First-principles data

Q: What does r²SCAN+rVV10 give for Ba2AuInO6 in Fm-3m?
A: The volume per atom is 14.0 Å^3/atom.

Q: What does r²SCAN give for RuMo2Se4 in P-1?
A: The magnetic moment per atom is 0.00 Bohr magnetons per atom.

Task: estimate the r²SCAN+rVV10 result for RbLuSe2 in R-3m.
Answer: calculated smallest valence-to-conduction band separation at the same k-point 3.11 eV

Task: estimate the HSE result for CsCoO2 in Fdd2.
Answer: magnetic moment per atom 0.00 Bohr magnetons per atom

Q: What does GGA-PBE give for Tl3SbS3 in R3m?
A: The volume per atom is 30.4 Å^3/atom.

Task: estimate the r²SCAN result for MgMnCoNi in F-43m.
Answer: max. atomic moment 3.38 μ_B, volume magnetization μ0M 1.09 T, magnitude of the spin polarisation of the Fermi-level density of states 30 % and ferromagnetic stabilization energy relative to the lowest competing magnetic order 36 meV per magnetic atom

Q: What does r²SCAN+U give for K5Mo11O31 in Pm?
A: The formation energy per atom is -2.03 eV per atom.

Q: What does r²SCAN give for Fe3Se4 in P-42m?
A: The volume per atom is 24.6 Å^3/atom.
When Fe3Se4 (C2/m) is measured, the volume is 17.70 Å³/atom (diffraction).

Q: What does GGA-PBE give for LiScSiO4 in Cmcm?
A: The volume per atom is 10.7 Å^3/atom.
In the lab, LiScSiO4 (Pnma) shows a volume of 10.70 Å³/atom (diffraction).

Task: estimate the HSE result for BaAg2C3S2 in R-3m.
Answer: calculated bandgap energy 0.00 eV

Task: estimate the r²SCAN result for TaTeI in R3m.
Answer: formation energy per atom -0.37 eV per atom

Task: estimate the r²SCAN result for A-site-ordered perovskite BaLaCo2O6 in P4/mmm.
Answer: density ρ 7.02 g/cm3, cohesion energy 5.47 eV per atom and N(EF) 0.39 per eV per atom

Task: estimate the r²SCAN+U result for Li2BeMo2O5 in Cm.
Answer: formation energy per atom -2.18 eV per atom

Task: estimate the rev-vdW-DF2 result for AuClF in I-42d.
Answer: volume per atom 20.9 Å^3/atom

Q: What does GGA-PBE give for LiLaAs2 in P4/nmm?
A: The volume per atom is 22.1 Å^3/atom.

Q: What does r²SCAN give for LiCo2Se2 in P-4m2?
A: The volume per atom is 18.7 Å^3/atom.